Calculated properties

SevenNet-l3i5+D3(BJ) (machine-learned potential) run on LuFBr2 [Immm, orthorhombic] finished: volume = 27.1 A^3/atom
PBEsol run on Al2Cu2S2TeSe [Cm] finished: E_form = -0.51 eV per atom
PET-OMAD-S (machine-learned potential) run on MgSnN2 (magnesium tin nitride) [I-42d, tetragonal] finished: E_form = -0.45 eV per atom
r2SCAN run on Au2HgGeTe4 [I-42m], +1% uniaxial strain along [100], other dimensions held finished: average DOS within approximately ±0.2 eV of the Fermi level = 0.111 states/eV per atom, E_strained − E_unstrained = 0.639 meV/atom, axial stress under uniaxial loading (tensile positive) = 0.628 GPa
PET-OMAD-S (machine-learned potential) run on Al2B3P4N [R3m, rhombohedral] finished: volume = 13.4 A^3/atom
r2SCAN run on Al2Cu [C2/c] finished: volume = 14.3 A^3/atom; vs lab value: Al2Cu (I4/mcm): volume = 14.96 Å³/atom (diffraction)
TM run on Zn6Pd3Ta2Zr [Imm2, orthorhombic] finished: average DOS within approximately ±0.4 eV of the Fermi level = 0.321 states/eV per atom
PBEsol run on rhombohedral BiAlO3 [R3c] finished: lowest zone-centre optic mode frequency (negative when imaginary) = 81.43 cm⁻¹, one-third of the trace of the high-frequency dielectric tensor = 6.205, directionally averaged long-wavelength refractive index = 2.491, birefringence (n_e − n_o) = -0.062
MN15 run on Ti2N2O [I4/mmm] finished: calculated VBM–CBM gap = 3.35 eV
HSE06 run on PdMoTi2 [P4/mmm, tetragonal] finished: volume = 15.6 A^3/atom
HLE17 run on GaKSiSeS3 [P1, triclinic] finished: calculated min. direct gap = 3.576 eV
PBEsol run on Bi2Ba4O [I4mm, tetragonal], in the unit cell of Sr4Bi2O (remark: doubtful: the gap is so narrow that the bands may be crossed or inverted) finished: calculated min. direct gap = 0.089 eV